Q: What does r²SCAN+U, harmonic give for strontium magnesium molybdenum oxide (Sr<sub>2</sub>MgMoO<sub>6</sub>) (I4/m, #87) (element: Sr)?
A: The softest zone-centre optic mode frequency (r²SCAN+U, negative when imaginary) is 32 1/cm, the r2SCAN+U wavenumber of the highest optical mode at Γ excluding the non-analytical term is 824 1/cm, the minimum phonon frequency over cell-doubling q-points calculated with r2SCAN+U (negative values indicate imaginary modes) is 35 1/cm, the lowest phonon frequency ω<sub>min</sub> in r2SCAN+U (negative if imaginary, otherwise set to 0) is 0 1/cm, the upper limit of the r²SCAN+U phonon spectrum is 824 1/cm and the r²SCAN+U mean phonon frequency ⟨ω⟩ is 334 1/cm.

Q: What does harmonic phonons (r²SCAN+U, with PBEsol+U's Born charges) give for Ni<sub>3</sub>CuO<sub>4</sub> (Cmmm, #65)?
A: The softest zone-centre optic mode frequency (r²SCAN+U, negative when imaginary) is 158 1/cm, the r2SCAN+U wavenumber of the highest optical mode at Γ excluding the non-analytical term is 541 1/cm, the minimum phonon frequency over cell-doubling q-points calculated with r2SCAN+U (negative values indicate imaginary modes) is 107 1/cm, the lowest phonon frequency ω<sub>min</sub> in r2SCAN+U (negative if imaginary, otherwise set to 0) is 0 1/cm, the upper limit of the r²SCAN+U phonon spectrum is 558 1/cm and the r²SCAN+U mean phonon frequency ⟨ω⟩ is 314 1/cm.

Task: estimate the harmonic phonons (r²SCAN+U, with PBEsol+U's Born charges) result for Li6NiV2O6F3 (P-31m).
Answer: softest zone-centre optic mode frequency (r²SCAN+U, negative when imaginary) 37 1/cm, r2SCAN+U wavenumber of the highest optical mode at Γ excluding the non-analytical term 660 1/cm, minimum phonon frequency over cell-doubling q-points calculated with r2SCAN+U (negative values indicate imaginary modes) -44 1/cm, lowest phonon frequency ω<sub>min</sub> in r2SCAN+U (negative if imaginary, otherwise set to 0) -44 1/cm and upper limit of the r²SCAN+U phonon spectrum 702 1/cm

Q: What does harmonic phonons (r²SCAN+U, with PBEsol+U's Born charges) give for TaNi<sub>2</sub>Nd<sub>3</sub>O<sub>9</sub> (P2<sub>1</sub>/c, #14)?
A: The softest zone-centre optic mode frequency (r²SCAN+U, negative when imaginary) is 61 1/cm, the r2SCAN+U wavenumber of the highest optical mode at Γ excluding the non-analytical term is 774 1/cm, the minimum phonon frequency over cell-doubling q-points calculated with r2SCAN+U (negative values indicate imaginary modes) is 36 1/cm, the lowest phonon frequency ω<sub>min</sub> in r2SCAN+U (negative if imaginary, otherwise set to 0) is 0 1/cm, the upper limit of the r²SCAN+U phonon spectrum is 774 1/cm and the r²SCAN+U mean phonon frequency ⟨ω⟩ is 320 1/cm.

Q: What does harmonic phonons (r²SCAN+U, with PBEsol+U's Born charges) give for CaV2O4 (P21/c)?
A: The softest zone-centre optic mode frequency (r²SCAN+U, negative when imaginary) is 120 1/cm, the r²SCAN+U mean phonon frequency ⟨ω⟩ is 370 1/cm, the zero-point vibrational energy (ZPVE) calculated with r2SCAN+U is 68.9 meV/atom and the upper limit of the r²SCAN+U phonon spectrum is 689 1/cm.

Q: What does harmonic phonons (r²SCAN+U, with PBEsol+U's Born charges) give for Mo<sub>3</sub>FeCa<sub>2</sub>O<sub>12</sub> (C2/c, #15)?
A: The softest zone-centre optic mode frequency (r²SCAN+U, negative when imaginary) is 77 1/cm, the r²SCAN+U mean phonon frequency ⟨ω⟩ is 373 1/cm, the zero-point vibrational energy (ZPVE) calculated with r2SCAN+U is 69.3 meV/atom, the upper limit of the r²SCAN+U phonon spectrum is 914 1/cm, the mean force constant of the iron sublattice at the r²SCAN+U level is 72 N/m and the average vibrational frequency of Fe atoms (r2SCAN+U) is 132 1/cm.

Task: estimate the harmonic phonons (r²SCAN+U, with PBEsol+U's Born charges) result for ZnMnO2 (I-42d).
Answer: softest zone-centre optic mode frequency (r²SCAN+U, negative when imaginary) 124 1/cm, r2SCAN+U wavenumber of the highest optical mode at Γ excluding the non-analytical term 530 1/cm, minimum phonon frequency over cell-doubling q-points calculated with r2SCAN+U (negative values indicate imaginary modes) 80 1/cm, lowest phonon frequency ω<sub>min</sub> in r2SCAN+U (negative if imaginary, otherwise set to 0) 0 1/cm, upper limit of the r²SCAN+U phonon spectrum 546 1/cm and r²SCAN+U mean phonon frequency ⟨ω⟩ 308 1/cm

Task: estimate the harmonic phonons (r²SCAN+U, with PBEsol+U's Born charges) result for copper monoxide (CuO) (Pbam, #55).
Answer: softest zone-centre optic mode frequency (r²SCAN+U, negative when imaginary) -4 1/cm, r2SCAN+U wavenumber of the highest optical mode at Γ excluding the non-analytical term 656 1/cm, minimum phonon frequency over cell-doubling q-points calculated with r2SCAN+U (negative values indicate imaginary modes) -3 1/cm and upper limit of the r²SCAN+U phonon spectrum 660 1/cm
Experimentally, CuO (monoclinic (tenorite), C2/c) has a highest zone-centre phonon of 625 cm⁻¹ (powder, 300 K, Raman spectroscopy).